Calculated properties

r2SCAN meta-GGA predicts that the (001) surface of IrBi2 (space group C2/m) (5.8 Å film) has a calculated E$_g$ of 0.00 eV. In experiments on bulk IrBi2 (monoclinic, P21/c), the band gap is 0 eV (a metal, no gap). HSE06 hybrid DFT gives GaAg$_2$CaS$_4$ (space group I-42m, no. 121) a calculated E$_g$ of 0.00 eV. HSE06 hybrid DFT gives Ga$_3$CuGd (space group I4mm, no. 107) a calculated E$_g$ of 0.00 eV. HISS gives a sheet of Mo2SSe2Te (space group Cm) (2 layers) a calculated E$_g$ of 1.70 eV. HSE06 hybrid DFT gives WSr$_2$O$_4$ (space group Fmmm, no. 69) a calculated E$_g$ of 0.00 eV. HSE06 hybrid DFT gives a nanosheet of CuTlSe (space group P4/nmm, no. 129) (1 layer) a calculated E$_g$ of 1.32 eV. As measured, CuTlSe (P4/nmm) has a band gap of 0.56 eV (polycrystal, doped, Arrhenius fit of Hall carrier density). GGA-PBEsol predicts that a (010) slab of Zn$_2$SnRb$_2$Te$_4$ (space group C2/m, no. 12) (4.4 Å film) has a calculated E$_g$ of 1.37 eV. HISS gives a (100) slab of ordered Sn$_{0.25}$Ge$_{0.75}$ (space group C2, no. 5) (10.4 Å film, hydrogen-capped) a calculated E$_g$ of 1.44 eV. PBEsol+D3(BJ) predicts that a (100) slab of InBi$_3$Se$_6$ (space group Cmc2$_1$, no. 36) (11.5 Å film) has a calculated E$_g$ of 1.34 eV. When Bi1.5In0.5Se3 (alloy, R-3m) is measured, the band gap is 0.6 eV (film, optical). DFT-LDA predicts that SrCaAl4Po8 (space group P422) has a calculated E$_g$ of 0.73 eV. HSE06 hybrid DFT gives the (010) surface of orthorhombic ZnGeN2 (space group Pna21) (12.8 Å film) a calculated E$_g$ of 2.93 eV. In experiments on bulk ZnGeN2 (Pna21), the band gap is 3.2 eV (powder, diffuse reflectance at room temperature). HSE06 hybrid DFT gives NiPd$_2$Te$_6$ (space group P-31m, no. 162) a calculated E$_g$ of 0.00 eV. r2SCAN+SOC predicts that ordered W$_{0.75}$Mo$_{0.25}$ (space group P4/nmm, no. 129) has a calculated E$_g$ of 0.00 eV. r2SCAN meta-GGA predicts that Fe$_2$LaPN (space group Cmcm, no. 63) has a calculated E$_g$ of 0.00 eV. GGA-PBEsol predicts that a (10-10) slab of Cu$_2$CaGe (space group P6$_3$/mmc, no. 194) (7.1 Å film) has a calculated E$_g$ of 0.00 eV. DFT-LDA gives AlIr$_2$NbCa (space group F222, no. 22) a calculated E$_g$ of 0.00 eV. HSE06 hybrid DFT predicts that a (100) slab of Ga$_6$PAs$_5$ (space group C2, no. 5) (17.9 Å film) has a calculated E$_g$ of 1.52 eV. TM predicts that the (001) surface of Mg4YPt2 (space group P42/mnm) (11.1 Å film) has a calculated E$_g$ of 0.00 eV. HSE06 hybrid DFT predicts that BiIn (space group P4$_2$/mnm, no. 136) has a calculated E$_g$ of 0.00 eV. GGA-PBEsol gives FeCrLa$_2$B$_8$ (space group Amm2, no. 38) a calculated E$_g$ of 0.00 eV. PBEsol+DMFT predicts that a (10-11) slab of Mn$_6$ZrGe$_6$ (space group P6/mmm, no. 191) (7.7 Å film) has a calculated E$_g$ of 0.00 eV. HSE12 predicts that a (11-20) slab of LaCaPTe (space group R3m, no. 160) (6.5 Å film) has a calculated E$_g$ of 1.41 eV. AM05 predicts that the (11-20) surface of CoPt2Cu (space group R3m) (8.0 Å film) has a calculated E$_g$ of 0.00 eV. HSE06 hybrid DFT gives SrBaPBr (space group R3m, no. 160) a calculated E$_g$ of 2.21 eV. HSE06 hybrid DFT predicts that a (11-20) slab of Sn$_2$Ag$_3$Ni$_3$ (space group R-3m, no. 166) (10.9 Å film) has a calculated E$_g$ of 0.00 eV. GGA-PBEsol gives a (001) slab of ordered Zr$_{0.6}$Ti$_{0.4}$N (space group I4/mmm, no. 139) (11.1 Å film) a calculated E$_g$ of 0.00 eV. HSEsol gives a (100) slab of NiCoFeMn (space group I-4m2, no. 119) (6.9 Å film) a calculated E$_g$ of 0.00 eV. HSEsol gives a (110) slab of OsLaRa$_2$O$_6$ (space group Fm-3m, no. 225) (12.2 Å film) (remark: not the ground state) a calculated E$_g$ of 0.97 eV. HSE12s predicts that IrTiSc (space group Pnma, no. 62) has a calculated E$_g$ of 0.00 eV. rMS-RPBEl predicts that Al$_3$Sc$_5$ (space group I4/mmm, no. 139) has a calculated E$_g$ of 0.00 eV. vdW-DF3-opt2 predicts that Mo$_2$W$_3$Ta$_3$ (space group Immm, no. 71) has a calculated E$_g$ of 0.00 eV. r2SCAN meta-GGA predicts that the (010) surface of Ca2ScOsO6 (space group P21/c) (5.6 Å film) (remark: not the ground state) has a calculated E$_g$ of 1.18 eV.